DFT results

formula, space group, system, method, remark, result, experimental value
Sn3C2, R3m, -, DFT (LDA), -, density of states within about 0.2 eV of the Fermi energy 0.206 states/eV per atom, -
Ge5Si, P3m1, -, DFT-PBEsol, -, "calculated direct gap Eg,dir 0.304 eV", -
Ti3PtSi4, Pm, -, DFT-PBEsol, -, volume 14.5 A^3/atom, -
ZrSiC2, P4/mmm, -, SevenNet-l3i5 (machine-learned potential), doubtful: it relaxed to a cell whose proportions differ from the given one's by over 8%, G_Hill 121.8 GPa; Young's modulus (Voigt–Reuss–Hill average) 305.5 GPa; elastic stiffness coefficient c11 417.2 GPa; elastic stiffness coefficient c12 149.6 GPa; elastic stiffness coefficient c13 42.09 GPa; elastic stiffness coefficient c33 561.4 GPa, -
Ag2PbGeS4, Aem2, -, PET-MAD-S 1.6 (machine-learned potential), -, highest zone-center phonon frequency of the computed cell 395.6 cm-1; ΔE relative to the I-4 configuration 58.25 meV/atom, -
IrPb, Pm-3m, -, DFT-PBEsol, -, density of states within about 0.2 eV of the Fermi energy 1.337 states/eV per atom; mean magnitude of the group velocity on the Fermi surface 3.592 10⁵ m/s; relative total energy (P6/mmm phase taken as zero) 294.4 meV/atom, -
MgZn7O8, P3m1, -3% isotropic strain within the (0001) plane, DFT-PBEsol, -, reciprocal of the direction-averaged inverse hole effective mass 0.576 m0; mean in-plane stress σ∥ (positive = tensile) -6.761 GPa, -
RuPt, P-6m2, "(11-20) biaxial strain, ε∥ = +3%, ε⊥ = 0", DFT-PBEsol, -, density of states within about 0.2 eV of the Fermi energy 1.535 states/eV per atom; mean magnitude of the group velocity on the Fermi surface 3.349 10⁵ m/s; strain-induced change in total energy 50.47 meV/atom; mean in-plane stress σ∥ (positive = tensile) 17.89 GPa, -
CsO, Fm-3m, 1 GPa, PBE+D3(BJ), -, density of states within about 0.2 eV of the Fermi energy 2.316 states/eV per atom; mean magnitude of the group velocity on the Fermi surface 2.217 10⁵ m/s, -
tetrataenite (NiFe), -, 10 GPa, DFT-PBEsol, -, density of states within about 0.2 eV of the Fermi energy 0.612 states/eV per atom; mean magnitude of the group velocity on the Fermi surface 4.797 10⁵ m/s; spin polarisation in the vicinity of the Fermi level -39.53 %; maximum spin magnetic moment on a single atom 2.598 μ_B, "Fe0.5Ni0.5 (alloy, Fm-3m) at ambient pressure: ordered moment = 2.54 μB (single crystal, for Fe, 300 K, disordered, neutron scattering)"
MgSiAs2O8, Amm2, +1% strain applied along the [010] axis, HSE06@PBE, -, "calculated direct gap Eg,dir 4.216 eV", -
AlSbO4, P3121, -, HSE06@PBE, -, "calculated direct gap Eg,dir 4.502 eV", -
Fe5Co2MnPtNi, Pm, -, DFT-PBEsol, -, ΔHf 0.02 eV atom⁻¹, -
GaB3N2P2, P3m1, -, DFT (LDA), -, volume 13.3 A^3/atom, -
fcc Sn, -, -, DFT-PBE, -, calculated density 7.042 g/cm3; average nearest-neighbor distance 3.408 angstrom; lattice parameter a 4.820 angstrom; d_min(Sn–any atom) 3.408 angstrom, "Sn (β (white, tetragonal), I41/amd): density = 7.298 g/cm³"
full-Heusler MnCo2Sb, -, -, PBE+D2, -, calculated Eg 0.00 eV, -
VNBr, -, sheet, DFT-PBEsol, doubtful, work function Φ 5.48 eV, -
zincblende CdTe, -, -, DFT-PBE, without LO-TO splitting, highest optical phonon frequency at Γ 131 cm-1, highest zone-centre phonon = 141 cm⁻¹ (Raman scattering)
GeSi3O8, Cmmm, +2.4% isotropic strain within the (001) plane, rigid-ion Morse (force field), -, volume 8.9 A^3/atom, -
PbGe2C, P3m1, 0.5 GPa, DFT-r2SCAN, -, density of states within about 0.2 eV of the Fermi energy 0.463 states/eV per atom, -
Pb2Si3Ge5, R3m, -, PET-MAD-S 1.6 (machine-learned potential), -, bulk modulus B 59 GPa, -
Zn2HfSnO6, R3, "(10-10) biaxial strain, ε∥ = +1.6%, ε⊥ = 0", DFT-PBE, doubtful, reciprocal of the direction-averaged inverse hole effective mass 3.228 m0, -
Bi2SSeTe, -, 2D sheet, DFT-PBEsol, doubtful, E_vac − E_VBM 5.92 eV, -
cubic perovskite SrNbO3, -, -, WC, -, Fermi-level density of states 0.237 states/eV per atom, -